DFT results

[MS2] LiGaSe2 (LGSe) in P3m1: enthalpy of formation = -0.85 eV/atom
[DFT-PBEsol] VFeSb in P63/mmc, +1.5% uniaxial strain along [1-100]: length of lattice vector a = 4.377 Å, unit-cell edge length c = 5.187 Å, theoretical density = 8.928 g cm⁻³, mean nearest-neighbor separation = 2.536 Å, shortest Sb–neighbor distance in the first coordination shell = 2.507 Å, distance from Sb to its farthest first-shell neighbor = 2.845 Å
[TASK] Li2TlPO4 in I-42m, -1.5% uniaxial strain along [100]: calculated smallest direct gap = 5.291 eV
[DFT-HSE06] BaZnOS (barium zinc oxysulfide) in P63mc: calculated VBM–CBM gap = 3.63 eV [expt.: BaZnOS (orthorhombic): band gap 3.9 eV]
[DFT-PBEsol] Ba2AgCuP2 in P-6m2 (remark: without LO-TO splitting): highest Γ-point phonon frequency = 264 1/cm
[PET-OMAD-S (machine-learned potential)] CsH2I in Pmmn (remark: without LO-TO splitting): highest Γ-point phonon frequency = 4075 1/cm
[DFT-r2SCAN] B7NAs6 in R3: static relative permittivity = 9.8
[DFT-HSE06] MgPbCdZnTe4 in P2/m, on the lattice of MgPbCdSnTe4: calculated smallest direct gap = 1.063 eV
[DFT-PBEsol] Ag3Si in P63/mmc: density of states N(E) averaged over approximately EF ± 0.2 eV = 0.276 states/eV per atom
[LC-ωPBE] SrZnO2 (strontium zinc oxide) in R-3m, -1.2% biaxial strain in the (0001) plane: calculated VBM–CBM gap = 9.23 eV [expt.: SrZnO2 (Pnma): band gap 3.95 eV (nanostructure, optical absorption edge)]
[MN15-L] MnRuZn4 in P4/mmm (remark: doubtful): density of states N(E) averaged over approximately EF ± 0.2 eV = 0.522 states/eV per atom, spin polarization ratio near the Fermi energy = -2.21 %, maximum spin magnetic moment on a single atom = 3.985 μ_B
[TM] Ti2V3Pd in R-3m: mean atomic volume = 14.9 Å³/atom